Computed values

| compound | symmetry | observed | method | mean atomic volume [A^3/atom] |
|---|---|---|---|---|
| CuCo3Ru4O12 | Im-3, No. 204 | - | r2SCAN | 10.1 |
| CsRb2BiF6 | P21, No. 4 | - | r2SCAN | 22.4 |
| ordered ZrGa0.5Al1.5 | P63/mmc, No. 194 | - | r2SCAN | 17.4 |
| CoTaF6 | Fm-3m, No. 225 | - | r2SCAN+U | 16.6 |
| CsPbBr3 | Cmcm | CsPbBr3 (Pnma): volume = 39.83 Å³/atom (diffraction) | r2SCAN+rVV10 | 37.2 |
| Mo2Cr3Si | P63/mmc | - | r2SCAN | 12.8 |
| Eu(NH2)2 | I41/amd, No. 141 | - | r2SCAN | 11.4 |
| B1 MgSe | - | - | HSEsol | 20.1 |
| Cs2RbTaS4 | P212121, No. 19 | - | HSE06 | 36.0 |
| GdOs2Si2 | I4/mmm, No. 139 | - | r2SCAN | 16.9 |
| Li17Cr7O24 | P1, No. 1 | - | r2SCAN | 8.3 |
| BaTeBr6 | R-3 | - | rev-vdW-DF2 | 31.9 |